Calculated properties

At the r²SCAN level, Na2Pt2B (space group P4/mbm) shows a cell volume per atom of 16.0 Å3/atom.
At the r2SCAN+U level, CaMnTeO6 (space group P312) shows a cell volume per atom of 12.4 Å3/atom.
According to r2SCAN+rVV10, K3Ir4P4 (space group I4/mmm) has a cell volume per atom of 23.6 Å3/atom.
According to r2SCANh, rubidium cyanate (RbOCN) (space group Ima2) has a cell volume per atom of 18.1 Å3/atom.
According to LDA, L12 Pt3Sn (space group Pm-3m) has a cell volume per atom of 15.8 Å3/atom. Experimentally, Pt3Sn (Pm-3m) has a volume of 16.00 Å³/atom (diffraction).
According to r²SCAN, Cu15O16 (space group C2/m) has a cell volume per atom of 10.6 Å3/atom.
At the r2SCAN+rVV10 level, Nb4Mo10P7S14 (space group P321) shows a cell volume per atom of 17.4 Å3/atom.
At the r²SCAN level, Li5Mg2N3 (space group R3m) shows a cell volume per atom of 10.6 Å3/atom.
According to r²SCAN, BiRh2Te3 (space group P21/m) has a cell volume per atom of 25.1 Å3/atom.
At the r²SCAN level, CsIr3O6 (space group P63/m) shows a cell volume per atom of 17.9 Å3/atom.
According to r²SCAN, HgZnAs2P2 (space group P21/c) has a cell volume per atom of 23.2 Å3/atom.
According to r²SCAN, HfBe2C2 (space group P-3m1) has a cell volume per atom of 9.2 Å3/atom.
At the r²SCAN level, LiTaNb2 (space group Cmme) shows a cell volume per atom of 18.3 Å3/atom.
According to r2SCANh, Pb16PdZr3Ti12O48 (space group P4mm) has a cell volume per atom of 13.1 Å3/atom.
According to r²SCAN, Ti16NiPt16Ge16 (space group I-43m) has a cell volume per atom of 17.2 Å3/atom.
According to r²SCAN, IrGe2 (space group Fm-3m) has a cell volume per atom of 17.3 Å3/atom.